{"formula": "PdSi2", "sg": "Pnnm", "xc": "HSE06", "ΔE_f [eV/atom]": -0.28}
{"formula": "CaNi4S8", "sg": "R-3m", "xc": "PBEsol", "ΔE_f [eV/atom]": -0.55}
{"formula": "SrFe2C2", "sg": "I4/mmm", "xc": "PBEsol", "ΔE_f [eV/atom]": -0.17}
{"formula": "HfNbIn", "sg": "I4mm", "xc": "HSE06", "ΔE_f [eV/atom]": -0.07}
{"formula": "HfTiB4", "sg": "P6/mmm", "xc": "LDA", "ΔE_f [eV/atom]": -1.13}
{"formula": "Ti3Ru2Zn", "sg": "P4/mmm", "xc": "optB88-vdW", "remark": "doubtful: it includes the strain energy of another functional's geometry", "ΔE_f [eV/atom]": -0.58}
{"formula": "NaLiAgBi", "sg": "F-43m", "xc": "PBEsol+D3(BJ)", "ΔE_f [eV/atom]": -0.35}
{"formula": "CsRbN3I", "sg": "P42_12", "xc": "r2SCAN", "ΔE_f [eV/atom]": -0.75}
{"formula": "MgCdHg3S5", "sg": "R3m", "xc": "HSE06", "ΔE_f [eV/atom]": -0.62}
{"formula": "TaAlCo4", "sg": "F-43m", "xc": "PET-OMat-S (machine-learned potential)", "ΔE_f [eV/atom]": -0.26}
{"formula": "Ga3PAs2", "sg": "I4/mmm", "xc": "MACE-MPA-0 (machine-learned potential)", "ΔE_f [eV/atom]": -0.06}
{"formula": "NbW", "sg": "Pm-3m", "xc": "HSE06", "remark": "doubtful: it includes the strain energy of another functional's geometry", "ΔE_f [eV/atom]": -0.02}
{"formula": "Hf2Cl4I3Br", "sg": "P1", "xc": "GAM", "remark": "doubtful: it includes the strain energy of another functional's geometry", "ΔE_f [eV/atom]": -1.34}
{"formula": "AgGaTe2O8", "sg": "C2/m", "xc": "PBEsol", "ΔE_f [eV/atom]": -0.86}
{"formula": "ZrTiAg", "sg": "I4mm", "xc": "RPA@r2SCAN", "ΔE_f [eV/atom]": -0.07}
{"formula": "Ta4CO3", "sg": "Pm-3m", "xc": "SevenNet-0 (machine-learned potential)", "ΔE_f [eV/atom]": -0.90}
{"formula": "PtAl", "sg": "Pnma", "experimental value": "PtAl (P213): formation enthalpy = -199.9 kJ/mol (quoted from the de Boer and Pretorius compilations)", "xc": "LDA", "remark": "doubtful: it includes the strain energy of another functional's geometry", "ΔE_f [eV/atom]": -0.95}
{"formula": "LaCuOSe", "sg": "P4/nmm", "xc": "r2SCAN", "ΔE_f [eV/atom]": -2.22}
{"formula": "YScSeS", "sg": "Cm", "xc": "r2SCAN", "ΔE_f [eV/atom]": -2.08}
{"formula": "KAgZrF6", "sg": "P312", "xc": "LDA", "remark": "doubtful: it includes the strain energy of another functional's geometry", "ΔE_f [eV/atom]": -3.05}
{"formula": "Ga2Al2Sb3P7", "sg": "Imm2", "xc": "SevenNet-0 (machine-learned potential)", "ΔE_f [eV/atom]": -0.21}
{"formula": "SrAgSi3", "sg": "I4mm", "xc": "mBEEF", "ΔE_f [eV/atom]": -0.13}
{"formula": "Ge2Pb7C", "sg": "R3m", "xc": "vdW-DF3-opt2", "remark": "doubtful: it includes the strain energy of another functional's geometry", "ΔE_f [eV/atom]": 0.63}
{"formula": "Au2AgSn", "sg": "Pm", "xc": "LDA", "remark": "doubtful: it includes the strain energy of another functional's geometry", "ΔE_f [eV/atom]": -0.06}